DFT results

H₄B₂O₄ [P2₁/c] by HSE06 => E_f -1.42 eV/atom [measured: H4B2O4 (phase not stated): formation enthalpy -335.6 kcal/mol (single crystal, 298 K, reaction calorimetry)]
Na2Ta4O11 [R-3c], on the r2SCAN structure by HSE06 => calculated direct band gap 5.18 eV [measured: smallest direct gap 4.5 eV (powder, UV-vis diffuse reflectance)]
USi₃ (uranium silicide) [Pm3̄m] by HSEsol (remark: in its own antiferromagnetic order) => total magnetic moment per atom 0.00 Bohr magnetons per atom
pyrochlore La2Hf2O7 [Fd-3m] by vdW-DF-cx => E_f -3.68 eV/atom
Mg3Sb2 [P-3m1], on the r2SCAN+rVV10 structure by PBEsol with ACBN0's U's (remark: with no U on a p shell) => calculated band-gap energy 0.13 eV [measured: band gap 0.82 eV (0 K)]
sursassite Mn₂Al₃Si₃O₁₁(OH)₃ by RPBE (remark: in its own antiferromagnetic order) => total magnetic moment per atom 0.00 Bohr magnetons per atom
rock salt CeN by r²SCAN0 => m_spin(Ce) 0.95 Bohr magnetons
antifluorite Li₂O by rVV10 => c33 206 GPa, c44 58.5 GPa, c66 58.5 GPa [measured: C44 59 GPa (300 K, inelastic neutron scattering)]